Simulation summary

With hybrid DFT (HSE06), we obtain for SnP2S6 in R3 (on the r2SCAN+rVV10 structure) a calculated E_g^dir of 2.37 eV.
With HSEsol, we obtain for BiTeI in P3m1 an ε_inf of 10.6. Measurements on it find an electronic permittivity of 19 (in the basal plane).
With DFT (PBE), we obtain for K6Yb3P5S20 in C2/c a volume per atom of 29.8 Å3/atom.
With DFT (r2SCAN), we obtain for scheelite-type WSrO4 (remark: the highest of several in any direction) a zone-center LO phonon frequency of 914 cm^-1.
Calculations on Na2O in Fm-3m with hybrid DFT (HSE06) yield a formation energy from the elements of -1.20 eV atom⁻¹. Experimentally, Na2O (Fm-3m) has a formation enthalpy of -99.4 kcal/mol (anti-fluorite, 298 K).
With DFT (PBE), we obtain for ε-FeSi a unit-cell parameter a of 4.447 Å. As measured, FeSi (P213) has a = 4.483 Å.
Calculations on Sb2O5 in C2/c with DFT (PBE) yield a unit-cell parameter a of 12.885 Å, a b of 4.903 Å, a c-axis length of 5.522 Å and a lattice parameter β of 103.52 degrees. Experiment gives it a = 12.65, b = 4.78, c = 5.42 Å (powder, X-ray diffraction, on the paper's own axes).
With revPBE, we obtain for monoclinic Pb7O7BBr3 in C2/c (remark: it relaxed far from the starting structure) a calculated band gap of 2.35 eV.
With r²SCANh, we obtain for Sr2ZnSn2OS6 in P-421m a calculated band gap of 3.18 eV. When Sr2ZnSn2OS6 (P-421m) is measured, the band gap is 3.52 eV (tetragonal).
Calculations on trigonal HfCs2F6 in P-3m1 with DFT (r2SCAN) yield a unit-cell parameter a of 6.382 Å and a c-axis length of 4.986 Å. When it is measured, a = 6.39, c = 5 Å (hexagonal, powder, X-ray diffraction card).
Calculations on rhombohedral AgAsSe2 in R-3m with B3LYP yield a calculated E_g^dir of 1.47 eV. When AgAsSe2 (rocksalt (B1), Fm-3m) is measured, the band gap is 0.9 eV.
Calculations on europium iron garnet (Fe5Eu3O12) with PBE0 yield a net magnetic moment μ of 0.65 μB per atom. As measured, it has a saturation moment per atom of 0.139 μB (garnet, 0 K).